Calculated properties

Task: estimate the vdW-DF-cx result for KRhSnBr6 (potassium rhodium tin bromide) (space group R3).
Answer: cell volume per atom 28.8 Å3/atom

Task: estimate the r2SCAN+rVV10 result for La3Au3As4 (lanthanum gold arsenide) (space group C2/m).
Answer: cell volume per atom 25.4 Å3/atom

Q: What does r2SCAN+rVV10 give for VMoNF5 (space group P4cc)?
A: The cell volume per atom is 14.4 Å3/atom.

Q: What does r2SCAN+rVV10 give for intermetallic LiSrBi (space group Pnma)?
A: The cell volume per atom is 28.6 Å3/atom.

Q: What does DFT-r2SCAN give for Zr3Be2C3 (space group R3m)?
A: The cell volume per atom is 11.1 Å3/atom.

Experiment gives LuS (Fm-3m) a volume of 19.21 Å³/atom (diffraction).
Task: estimate the DFT-r2SCAN result for NaCl-type lutetium monosulfide.
Answer: cell volume per atom 19.3 Å3/atom

Q: What does r2SCAN+rVV10 give for RbFe2P2 (space group I4/mmm) (no spin)?
A: The cell volume per atom is 18.7 Å3/atom.

Task: estimate the r2SCAN+U+rVV10 result for CoMnO2 (cobalt manganese oxide) (space group Pna21).
Answer: cell volume per atom 12.5 Å3/atom

Task: estimate the DFT-r2SCAN result for CdMn3FeTaO8 (space group R3m).
Answer: cell volume per atom 12.2 Å3/atom

Experimentally, CsCuO (Cmcm) has a volume of 25.60 Å³/atom (diffraction).
Task: estimate the DFT-PBE result for CsCuO (space group Cmcm).
Answer: cell volume per atom 27.4 Å3/atom

Task: estimate the r2SCAN+rVV10 result for Pa2VO6 (space group P42/mnm).
Answer: cell volume per atom 14.1 Å3/atom

Q: What does DFT-PBE give for CrTiO4 (chromium titanium oxide) (space group Cmmm)?
A: The cell volume per atom is 10.2 Å3/atom.

Task: estimate the rev-vdW-DF2 result for MgSbSe2Br (space group C2/m).
Answer: cell volume per atom 26.1 Å3/atom

In experiments on KTlCl4 (I41/a), the volume is 30.33 Å³/atom (diffraction).
Q: What does DFT-r2SCAN give for KTlCl4 (potassium thallium chloride) (space group I41/a)?
A: The cell volume per atom is 30.8 Å3/atom.

Q: What does r2SCAN+U give for Lu2MnFeO6 (lutetium manganese iron oxide) (space group P21/c)?
A: The cell volume per atom is 10.9 Å3/atom.

In experiments on KMgF3 (Pm-3m), the volume is 12.67 Å³/atom (diffraction).
Q: What does DFT-PBE give for potassium magnesium fluoride fluoroperovskite?
A: The cell volume per atom is 13.3 Å3/atom.